Simulation summary

SnPb2O4 in Pmc21, no. 26; HSEsol; calculated lowest direct bandgap 1.225 eV
HfPtO4 in Cmmm, started as P2/m; sX-LDA; calculated lowest direct bandgap 2.087 eV
KYO2 in P63/mmc, at 10 GPa; r²SCANh; calculated lowest direct bandgap 5.733 eV
C28H12F4N4O2S2 in P-1, no. 2, at 3 gigapascals; rVV10; calculated lowest direct bandgap 0.307 eV
GaSF in P3m1, at 0.5 GPa; LDA; calculated lowest direct bandgap 3.221 eV
HfSe2 in P42/nmc; r²SCAN+rVV10; calculated lowest direct bandgap 0.524 eV [lab value: HfSe2 (1T, P-3m1): smallest direct gap 2.02 eV (reflectivity)]
SiH3Cl in Cmc21, no. 36, at 1 gigapascals; DD-RSH-CAM; calculated lowest direct bandgap 8.818 eV
dimorphite (As4S3) in Pnma, no. 62, -1% isotropic strain within the (001) plane; DD-r²SCANH (remark: doubtful: the cell may not be fully relaxed); calculated lowest direct bandgap 3.485 eV
orthorhombic FeSi2, -3% isotropic strain within the (010) plane; mTASK; calculated lowest direct bandgap 1.494 eV [lab value: unstrained FeSi2 (β, Cmce): smallest direct gap 0.87 eV (298 K, optical measurements)]
Na3AuTe2 in I4132, no. 214, uniaxially strained by +2.4% along [111]; r2SCAN; calculated lowest direct bandgap 2.554 eV
In5Ga3P4As4 in Cm, no. 8; B3LYP; calculated lowest direct bandgap 1.324 eV
Lu2Si2S7 in C2/m, no. 12; HSE06; calculated lowest direct bandgap 3.092 eV
LuSeO3F in P-1, no. 2; PBE0; calculated lowest direct bandgap 6.550 eV
Ag3TeS3F in R3m, no. 160; HSE06; calculated lowest direct bandgap 2.450 eV; directional harmonic mean hole mass ⟨1/m_h*⟩⁻¹ 0.722 m0
Li3VO4 in P2/c, -3% uniaxial strain along [010], other dimensions held; r2SCAN; calculated lowest direct bandgap 2.686 eV [lab value: unstrained Li3VO4 (Pmn21): optical gap 3.87 eV (single crystal, UV-visible transmission edge)]
ZnIn4P4Se in R3m, no. 160, (0001) biaxial strain, ε_∥ = +2.4%, ε_⊥ = 0; revTPSS; calculated lowest direct bandgap 0.501 eV